DFT results

CaAl2S4 in I4/m
functional: PET-MAD-S 1.6 (machine-learned potential)
shear modulus (VRH average): 20.19 GPa
isotropic Young's modulus in the Voigt–Reuss–Hill (VRH) scheme: 48.88 GPa
elastic tensor component C11: 51.58 GPa
elastic tensor component C12: 8.82 GPa
elastic tensor component C13: 8.78 GPa
elastic tensor component C33: 111.5 GPa

NaMgBiI6 in P312
functional: PBEsol
volume: 38.6 Å3/atom

SrPdH6 in R-3m, no. 166, lattice parameters set to SrNiH6 values
functional: HSE06
onset energy of strong light absorption (abs. coeff. 10/μm): 3.316 eV
R(589 nm): 17.34 %
index of refraction n for 589 nm light: 2.427
extinction coefficient at 589 nm: 0.000
index of refraction n for 193 nm light: 1.691
extinction coefficient at 193 nm: 1.165

HgZn3Se4 in P-4m2
functional: r2SCAN
bulk modulus K: 61 GPa

Sc2S2Se in R3m, no. 160
functional: PET-OMAD-S+D3(BJ) (machine-learned potential)
remark: without LO-TO splitting
highest-frequency Γ mode without LO–TO splitting: 355 cm-1

Zr3PtS8 in P-3m1, no. 164
functional: vdW-DF-cx
mh* (harmonic average over directions): 1.191 mₑ

Pt3Ir2Co5 in P3m1, no. 156
functional: PET-OMat-S (machine-learned potential)
volume: 13.4 Å3/atom

Ni4Ru3Al in Pmmm, no. 47, ε_biax = +1.5% in the (001) plane, all other strains zero
functional: PBEsol
average DOS within approximately ±0.2 eV of the Fermi level: 1.213 states/eV per atom
strain energy per atom: 8.573 meV per atom
mean in-plane stress σ∥ (positive = tensile): 7.631 GPa

Li2O in Pnma, +3% biaxial strain in the (100) plane, other dimensions held
functional: HSE06
theoretical bandgap energy: 6.83 eV
measured: unstrained Li2O (Fm-3m): band gap = 8.0 eV

PtNi7 in Cmmm, no. 65, +2.4% biaxial strain parallel to (001)
functional: r2SCAN
average DOS within approximately ±0.2 eV of the Fermi level: 1.262 states/eV per atom
near-EF spin polarization: -78.93 %
largest local spin magnetic moment μ_spin: 0.788 Bohr magnetons

GeGa2Se4, sheet
functional: TASK
average DOS within approximately ±0.2 eV of the Fermi level: 0.194 states/eV per atom

K2CuAuCl6 in I4/mmm, no. 139, +1.5% biaxial strain parallel to (001)
functional: HSE06
theoretical minimum vertical band gap: 1.337 eV
strain energy per atom: 0.489 meV per atom
mean in-plane stress σ∥ (positive = tensile): 0.470 GPa

MoPt3Cu2 in P4/mmm, no. 123, ε_biax = +1% in the (001) plane, all other strains zero
functional: r2SCAN-L
average DOS within approximately ±0.2 eV of the Fermi level: 0.641 states/eV per atom
strain energy per atom: 4.176 meV per atom
mean in-plane stress σ∥ (positive = tensile): 4.515 GPa

InGa3AsBi3 in Amm2, no. 38
functional: PET-OMat-S (machine-learned potential)
bulk modulus K: 37 GPa

ScInPo2 in P-3m1, no. 164
functional: PBEsol
Debye temperature (elastic): 162.3 K

YGaO3 in R3c, no. 161
functional: HSEsol
theoretical minimum vertical band gap: 5.928 eV
mh* (harmonic average over directions): 2.245 mₑ